DFT results

1. germanium: PET-OMAD-S (machine-learned potential) volume per atom 23 Å^3/atom; vs lab value: volume 22.63 Å³/atom (diffraction)
2. diyttrium carbide (space group No. 166), under uniaxial strain of -1.5% in the [0001] direction: PET-OMat-S (machine-learned potential) volume per atom 23 Å^3/atom; vs lab value: unstrained Y2C (R-3m): volume 22.71 Å³/atom (diffraction)
3. Mo (space group Im-3m), -0.8% biaxial strain in the (001) plane: PW91 volume per atom 16 Å^3/atom; vs lab value: unstrained Mo (Im-3m): volume 15.59 Å³/atom (diffraction)
4. beta-silicon carbide, 5 GPa: PBEsol hole effective mass (harmonic mean over directions) 0.497 m_e, Hill shear modulus 191.9 GPa, VRH Young's modulus 454.7 GPa, elastic tensor component C11 409.1 GPa, elastic tensor component C12 155.6 GPa; vs lab value: SiC (3C, F-43m) at ambient pressure: hole mass 0.45 m_e, Young's modulus 410 GPa (polycrystal); SiC (cubic, F-43m) at ambient pressure: C11 390 GPa; SiC (zinc blende (3C, beta), F-43m) at ambient pressure: C12 142 GPa (quoted earlier experiment); SiC (β, ZnS type, F-43m) at ambient pressure: shear modulus 168 GPa
5. ordered Sn0.5Ge0.25Si0.25 (space group No. 115), under uniaxial strain of +1% in the [001] direction: PBEsol incompressibility 55 GPa
6. cubic boron arsenide, -1.5% equibiaxial strain in (001): PBEsol volume per atom 13 Å^3/atom; vs lab value: unstrained BAs (F-43m): volume 13.63 Å³/atom (diffraction)
7. zirconium difluoride (space group No. 139): PBEsol density of states N(E) averaged over approximately E_F ± 0.2 eV 0.624 states/eV per atom, average v_F 2.837 10⁵ m/s, unscreened plasma energy averaged over polarisation directions 3.585 eV, intraband plasma frequency ω_p (E ∥ ab) 2.502 eV, Drude plasma energy ħω_p along the c axis 5.102 eV, bulk resistivity × MFP, directional mean 12.54 10⁻¹⁶ Ω m²
8. InTe (space group Fm-3m), at 3 GPa: WC+SOC density of states N(E) averaged over approximately E_F ± 0.2 eV 0.438 states/eV per atom, average v_F 10.50 10⁵ m/s
9. ordered CuI0.25Br0.75 (space group No. 215): PBEsol hole effective mass (harmonic mean over directions) 0.390 m_e, Hill shear modulus 13.82 GPa, VRH Young's modulus 38.13 GPa, maximum phonon frequency at Γ (simulation cell) 167.7 cm-1, ΔH_mix relative to CuBr (F-43m) and CuI (F-43m) 5.244 meV atom⁻¹, Poisson's ratio from the Hill-averaged bulk and shear moduli 0.379
10. BaAlGeH (space group P3m1), -2% biaxial strain in the (0001) plane: r2SCAN E(ε) − E(0) 8.147 meV atom⁻¹, average in-plane stress (tensile positive) -3.020 GPa
11. Ca3PCl3 (space group No. 221), +3% equibiaxial strain in (001): HSE06@PBE computed bandgap energy 2.9 eV
12. YCd (space group Pm-3m): PET-OMAD-S (machine-learned potential) (remark: without LO-TO splitting) ω_max(Γ) 127 cm-1
13. alpha-Ga2O3 (space group R-3c): HSE06@PBE computed bandgap energy 4.4 eV; vs lab value: band gap 5.1 eV (α, corundum)
14. lithium fluoride: LAK volume per atom 8 Å^3/atom; vs lab value: volume 8.17 Å³/atom (diffraction)
15. Zr2Ni (space group No. 140): r2SCAN ρ_ab (phonon-limited, 300 K) 74.78 uOhm cm, phonon-limited electrical resistivity ρ_c at 300 K 110.2 uOhm cm, λ 0.751, electronic MFP λ_e (T = 300 K) 2.197 nm
16. CaCu5-type LaCu5 (space group No. 191): PET-OMAD-S (machine-learned potential) elastic tensor component C44 28.99 GPa, Poisson's ratio from the Hill-averaged bulk and shear moduli 0.357, longitudinal wave velocity of the polycrystalline aggregate 4.121 km/s, S-wave velocity of the polycrystalline material 1.943 km/s, Debye temperature (elastic) 262.4 K; vs lab value: Debye temperature 258.9 K (Haucke compound, polycrystal, calorimetric, low-temperature calorimetry)
17. AlInP2 (space group P-4m2): PBE ΔH_mix relative to InP (F-43m) and AlP (F-43m) 15.78 meV atom⁻¹
18. fluorite-type AuGa2: PBEsol density of states N(E) averaged over approximately E_F ± 0.2 eV 0.307 states/eV per atom, average v_F 11.19 10⁵ m/s, Hill shear modulus 19.03 GPa, VRH Young's modulus 53.21 GPa, elastic tensor component C11 102.7 GPa, elastic tensor component C12 79.48 GPa
19. T2-MgAl2C2, +1.6% biaxial (11-20) strain at constant perpendicular cell length: PBEsol electron band mass 0.37 m_e
20. ZrNb3C4 (space group No. 47): r2SCAN formation energy -0.8 eV atom⁻¹
21. δ′-dititanium nitride: PBEsol ρ_0λ along c 25.17 10⁻¹⁶ Ω m²
22. beta′-AuZn: PBE+D3 density of states N(E) averaged over approximately E_F ± 0.2 eV 0.238 states/eV per atom, average v_F 15.24 10⁵ m/s, unscreened plasma energy averaged over polarisation directions 9.410 eV, bulk resistivity × MFP, directional mean 8.271 10⁻¹⁶ Ω m²
23. Lu (space group P63/mmc), +1% biaxial strain in the (0001) plane: r2SCAN ρλ perpendicular to the c-axis 15.59 10⁻¹⁶ Ω m², ρ_0λ along c 6.041 10⁻¹⁶ Ω m², E(ε) − E(0) 2.072 meV atom⁻¹, average in-plane stress (tensile positive) 1.140 GPa
24. CaCu2Sb2 (space group P-3m1): PBE formation energy -0.3 eV atom⁻¹
25. Li5Sn2 (space group No. 166): PW91 formation energy -0.4 eV atom⁻¹; vs lab value: formation enthalpy -282 kJ/mol (δ)
26. beta′-MgAg: PBE incompressibility 64 GPa; vs lab value: bulk modulus 65.5 GPa (beta', single crystal, 300 K, from single-crystal elastic constants)
27. potassium tetrabromoplatinate (space group No. 123), -2% equibiaxial strain in (001): LAK electron band mass 0.61 m_e
28. TaWMoC2 (space group R3m): r2SCAN ρ_calc 13.41 g/cm^3, mean nearest-neighbour distance 2.140 Å, unit cell dimension a 3.066 Å, unit cell dimension c 22.12 Å, average distance from the Ta site to its 3 nearest neighbors 2.143 Å
29. delafossite ScCuO2 (space group No. 166), +3% equibiaxial strain in (10-10): PBEsol lattice strain perpendicular to the (10-10) planes -2.380 %
30. BGaP2 (space group No. 160): r2SCAN lowest optical-branch frequency at the BZ center (negative for an imaginary mode) 127.4 cm-1
31. rock-salt potassium bromide (space group No. 225): HSE06 computed bandgap energy 5.7 eV; vs lab value: band gap 7.49 eV (NaCl structure)
32. white tin (tin), +2.4% biaxial (001) strain at constant perpendicular cell length: PBEsol density of states N(E) averaged over approximately E_F ± 0.2 eV 0.500 states/eV per atom, average v_F 12.62 10⁵ m/s, unscreened plasma energy averaged over polarisation directions 8.952 eV, intraband plasma frequency ω_p (E ∥ ab) 9.240 eV, Drude plasma energy ħω_p along the c axis 8.346 eV, bulk resistivity × MFP, directional mean 8.391 10⁻¹⁶ Ω m²